Calculated properties

DFT-PBE predicts that C15 ScIr2 (space group Fd-3m) has a density of states within about 0.4 eV of the Fermi level of 0.794 states/eV per atom.
DFT-PBE predicts that CuAgAl<sub>2</sub>S<sub>4</sub> (space group I-4, no. 82) has a static dielectric constant of 9.
DFT-PBE gives the C<sub>N</sub> defect (site 4 of 4) in tin nitride (Sn<sub>3</sub>N<sub>4</sub>) (space group P31c, no. 159) (substitution level 1/16) a substitution energy of 2.6 eV.
DFT-PBEsol predicts that rock-salt indium nitride(110) (9.8 Å thick film) has a surface energy of 1.7 J/m2.
DFT-PBEsol predicts that the V<sub>Al</sub> (q = 0) defect in MgZnAl<sub>4</sub>O<sub>8</sub> (space group F-43m, no. 216) (28-atom host supercell) has a mean outward shift of the defect site's first shell of neighbours of 0.193 Å and a largest shift of a host atom of 0.225 Å.
DFT-r2SCAN predicts that the Al<sub>Mg</sub> defect in MgZnO<sub>2</sub> (space group P4/mmm, no. 123) (substitution level 1/8) has a lattice constant a of 3.007 Å, a lattice constant c of 4.265 Å, a mean distance from the doped site to its 6 nearest neighbours of 1.985 Å and a change in volume per atom of 1.268 %.
vdW-DF-cx gives a neutral Cu vacancy in Cu2O (space group Pn-3m) (24-atom cell, O-rich) (remark: doubtful: it includes the strain energy of another functional's geometry) a formation energy of 0.0 eV.
Measurements on SiO2 (amorphous) find an ionisation energy of 9.4 eV. DFT-PBEsol gives rutile-type silica(001) (4.0 Å thick film) an ionization energy of 6.9 eV.
DFT-PBE predicts that the Al<sub>Si</sub> defect (next to 6 Li, 1 Si and 3 Zn) in Li<sub>2</sub>ZnSi<sub>3</sub> (space group Cm, no. 8) (substitution level 1/12) has a substitution energy of 0.6 eV.
MACE-MPA-0+D3(BJ) (machine-learned potential) predicts that ScAlN<sub>2</sub> (space group Pmn2<sub>1</sub>, no. 31) has a bulk modulus of 157 GPa.
Experiment gives SnSe (Pnma) a = 11.5, b = 4.15, c = 4.44 Å (orthorhombic GeS-type layered (gamma phase), ceramic, 300 K, Pnma setting, powder XRD, on the paper's own axes) and a density of 6.174 g/cm³ (orthorhombic). rev-vdW-DF2 gives orthorhombic tin selenide (space group Pnma, no. 62) a lattice constant a of 11.69 Å, a lattice constant b of 4.198 Å, a lattice constant c of 4.462 Å, a density of 5.996 g/cm³, a mean distance to the nearest neighbour of 2.780 Å and a mean spacing of the layers of 5.845 Å.
DFT-PBE predicts that CsScBrCl2 (space group P4/mmm) has a volume of 29 Å³/atom.